Calculations on lanthanum platinum iodide (LaPtI) (P-3m1) (+1.5% (0001) biaxial strain) with MACE-MPA-0+D3(BJ) (machine-learned potential) yield a volume per atom of 32.5 A^3/atom.
With HSE12s, we obtain for rhodium platinum oxide (RhPtO2) (R-3m) a volume per atom of 11.6 A^3/atom.
With SevenNet-l3i5 (machine-learned potential), we obtain for Ba2Cd3Ag (R-3m) a volume per atom of 30.5 A^3/atom.
Calculations on Sb2OSTe (C2/m) with HSE06+D3(BJ) yield a volume per atom of 22.9 A^3/atom.
Calculations on barium rhenium fluoride (BaReF6) (R-3) with DFT (PBEsol) yield a volume per atom of 22.7 A^3/atom.
Calculations on the Pt-Au compound Pt2Au3 (R-3m) (+1% (0001) biaxial strain) with DFT (PBEsol) yield a volume per atom of 16.3 A^3/atom.
With PET-OMat-S (machine-learned potential), we obtain for AlBN2 (Pmc21) (-2.4% (100) biaxial strain) a volume per atom of 7.9 A^3/atom.
Calculations on AlSbO4 (P2/c) with DFT (r2SCAN) yield a volume per atom of 10.0 A^3/atom.
Calculations on BiSbGeO5 (Cm) with hybrid DFT (HSE06) yield a volume per atom of 14.7 A^3/atom.
Calculations on barium strontium hafnium sulfide (BaSrHf3S8) (Cm) with DFT (PBEsol) yield a volume per atom of 25.6 A^3/atom.
With DFT (r2SCAN), we obtain for the Pt-Au compound Pt5Au (P4/mmm) a volume per atom of 15.6 A^3/atom.
Calculations on the Ti-Pd-Ag compound Ti4PdAg (Cmmm) with r²SCAN+SOC yield a volume per atom of 16.5 A^3/atom.
With PET-OMat-S (machine-learned potential), we obtain for the Fe-Pd-Al compound Fe2Pd2Al (R-3m) a volume per atom of 13.7 A^3/atom.
Calculations on NiCu2 (P-3m1) with DFT (r2SCAN) yield a volume per atom of 11.0 A^3/atom.
Calculations on InGeBiS (P3m1) with DFT (LDA) yield a volume per atom of 27.1 A^3/atom.
With HSEsol, we obtain for the Au-Cu compound Au2Cu (P4/nmm) a volume per atom of 15.1 A^3/atom.
With hybrid DFT (HSE06), we obtain for lutetium cobalt germanide (LuCo2Ge2) (Fmmm) a volume per atom of 15.0 A^3/atom.
Calculations on YHOSe (P21/m) with MACE-MPA-0+D3(BJ) (machine-learned potential) yield a volume per atom of 16.5 A^3/atom.
With DFT (LDA), we obtain for platinum silicide (Pt4Si) (I4/m) a volume per atom of 14.7 A^3/atom.
With hybrid DFT (HSE06), we obtain for Ni3Sn (P63/mmc) (+1.6% biaxial strain in the (0001) plane) a volume per atom of 12.7 A^3/atom. Measurements on unstrained Ni3Sn (P63/mmc) find a volume of 12.89 Å³/atom (diffraction).
Calculations on ordered Sn0.2Si0.4Ge0.4 (Cm) (0.5 GPa) with DFT (PBEsol) yield a volume per atom of 23.5 A^3/atom.
With DFT (PBEsol), we obtain for lanthanum aluminum oxide (La6Al2O) (Fm-3m) (+1.5% axial strain in the [110] direction) a volume per atom of 27.4 A^3/atom.
Calculations on InAl6P6As (R3m) with hybrid DFT (HSE06) yield a volume per atom of 21.5 A^3/atom.
Calculations on ordered Hf0.2Zr0.8S0.6Se1.4 (P3m1) with r²SCAN+D3(BJ) yield a volume per atom of 24.6 A^3/atom.
With SCAN+rVV10, we obtain for scandium indium copper oxide (ScInCu2O4) (P-3m1) ((1,1) superlattice) a volume per atom of 13.1 A^3/atom.
Calculations on wurtzite CdS (+1.5% (0001) biaxial strain) with Stillinger-Weber (force field) yield a volume per atom of 25.4 A^3/atom. In experiments on unstrained CdS (P63mc), the volume is 25.12 Å³/atom (diffraction).
With vdW-DF-cx, we obtain for strontium antimonide (SrSb2) (P21/m) a volume per atom of 31.4 A^3/atom.
With DFT (r2SCAN), we obtain for SrSnO3 (Imma) a volume per atom of 13.3 A^3/atom. Experimentally, SrSnO3 (Pnma) has a volume of 13.07 Å³/atom (diffraction).
With DFT (PBEsol), we obtain for InTlBi2 (I-42d) a volume per atom of 39.1 A^3/atom.
With PET-OMat-S (machine-learned potential), we obtain for the Ca-Cu-In compound CaCuIn2 (Cmcm) (1 GPa) a volume per atom of 22.3 A^3/atom. In experiments on CaCuIn2 (Cmcm) at ambient pressure, the volume is 22.09 Å³/atom (diffraction).
With hybrid DFT (HSE06), we obtain for ordered Mg0.25Zn0.75S0.5Se0.5 (R3m) a volume per atom of 22.3 A^3/atom.
With DFT (PBEsol), we obtain for the Sr-Ag-In compound Sr2Ag3In (Cm) a volume per atom of 25.6 A^3/atom.